Calculations on a (101)-oriented Nb4FeP surface [#124] with r²SCAN yield a work function Φ of 4.01 eV.

With HSE06+D3, we obtain for KNdCdTe3 [#63] (remark: 4f moments left out) a magnetic moment per atom of 0.00 μB per atom.

With HSE06, we obtain for potassium tritelluride [#36] a calculated direct band gap of 1.09 eV and a calculated E_g (with SOC) of 0.88 eV.

With r²SCAN, we obtain for AuTa3O8 [#14] a magnetic moment per atom of 0.00 μB per atom.

With r²SCAN, we obtain for a (010)-oriented ZrSnF6 surface [#13] an ionization potential (IP) of 6.54 eV.

Calculations on the (111) surface of chalcopyrite BeSnAs2 [I-42d] with r²SCAN (remark: may be polar) yield a surface energy σ of 0.93 J m⁻².

With r²SCAN, we obtain for CaCo2B2 [I4/mmm] a shear elastic modulus of 85 GPa and a Young's modulus of 204 GPa.

Calculations on Au_i in Sn(SCN)F [#62] with r2SCAN+rVV10, against HSE06's band edges yield a donor ionization energy ΔE_D from the conduction band edge of 1.46 eV, an acceptor level position above E_v of 2.10 eV and a depth ΔE of the deepest defect level from the closer of E_c and E_v of 1.46 eV.

With LDA, we obtain for Mg2IrSi [P63/mmc] a shear elastic modulus of 77 GPa and a Young's modulus of 191 GPa.

Calculations on BaPdGe2 [#63] with r²SCAN yield a compression modulus of 67 GPa.

Calculations on β-barium orthotitanate with r²SCAN yield a magnetic moment per atom of 0.00 μB per atom.

Calculations on Ni2PtB [Cmcm] with r²SCAN yield a H2O adsorption energy (r2SCAN) of -0.49 eV, a NH3 adsorption energy (r2SCAN) of -1.03 eV and an E_ads(H2O) − E_ads(NH3) (r2SCAN) of 0.539 eV.

With r²SCAN, we obtain for rubidium cyanate [#46] a formation energy of -1.08 eV atom⁻¹.

With r²SCAN, we obtain for GdNi3ZnB [#191] a formation energy of -0.50 eV atom⁻¹.

Calculations on a (10-12)-oriented V3C surface [#182] with r²SCAN yield a surface energy σ of 3.06 J m⁻².

Calculations on a (021)-oriented Tm4AsS3 surface [#65] with r2SCAN+rVV10 yield a work function Φ of 2.56 eV.

With r2SCAN+rVV10, we obtain for CuSn2Sb3 [#9] (element: Sn) a span of ¹¹⁹Sn chemical isomer shifts among the tin sites of 0.01 mm/s and a ¹¹⁹Sn quadrupole splitting of 0.49 mm/s.

With r²SCAN, we obtain for CuGeAsS [#25] a formation energy of -0.16 eV atom⁻¹.

With r²SCAN, we obtain for Sr4Al6O12Se [#217] a magnetic moment per atom of 0.00 μB per atom.

With HSE06, we obtain for ZnSnF6 [R-3] a calculated direct band gap of 6.40 eV and a calculated E_g (with SOC) of 6.39 eV.

With r2SCAN+rVV10, we obtain for LiTl2NbS4 [Fddd] a magnetic moment per atom of 0.00 μB per atom.

With the study of adsorption in BEEF-vdW (on RPBE's structures), we obtain for the (001) surface of IrCu [P4/nmm] a BEEF-vdW error estimate for E_ads(H) of 0.13 eV, a Bayesian error estimate for the CO adsorption energy (BEEF-vdW) of 0.13 eV and a Bayesian error estimate (BEEF-vdW) for the difference in hydrogen and CO adsorption energies of 0.06 eV.

Calculations on Ba4CdSn11O16 [#6] with r2SCAN, without spin-orbit coupling, averaged at 300 K, over all directions yield an average effective mass of holes of 1.02 m0.

Calculations on spinel Sn3N4 [Fd-3m] with r2SCAN+rVV10 yield a calculated band gap of 0.97 eV. In experiments on it, the band gap is 1.55 eV (γ, spinel).

With HSE06, we obtain for MgZn2S3 [Imm2] a calculated band gap of 3.64 eV.

Calculations on a (01-18)-oriented ordered PbSe0.25S0.75 surface [#166] with r2SCAN+rVV10 yield an ionization potential (IP) of 4.63 eV.

With r2SCAN+rVV10, we obtain for NaInGeSe4 [I-4] a minimum energy separation to the next conduction band for states near the CBM of 1.08 eV, a lightest principal electron mass of 0.26 m0, a largest principal value of the conduction-band effective mass tensor of 0.34 m0, an energy of the lowest opposite-spin conduction state above the conduction band minimum of 0.00 eV, an energy separation to the next conduction band at the CBM of 1.21 eV and a minimum energy spacing between the highest and second-highest valence bands near the band edge of 0.14 eV.

With r²SCAN, we obtain for F_i in ordered Sn0.5Ge0.25Si0.25 [#122] (remark: may include the filling of a band) an interstitial fluorine binding energy of 2.37 eV.

With r²SCAN, we obtain for ordered Ba0.5Ca0.5TiO3 [#25] a calculated band gap of 2.44 eV.

Calculations on a (010)-oriented ordered Bi2Te2.5S0.5 surface [#8] with the study of adsorption in HSE06 (starting from r2SCAN+rVV10's structures) yield a CO adsorption energy (HSE06) of -0.05 eV.

With a hybrid's calculation of manganese's light (HSE06 ΔSCF on r2SCAN+U's structure, scaled to measurement), we obtain for CdC4N2H10Cl4F6 [#15] a Mn²⁺ emission energy of 2.022 eV.

With optB86b-vdW, we obtain for scheelite-type calcium selenate a formation energy of -1.78 eV atom⁻¹. In the lab, CaSeO4 (phase not stated) shows a formation enthalpy of -1.9171 eV/atom (298 K).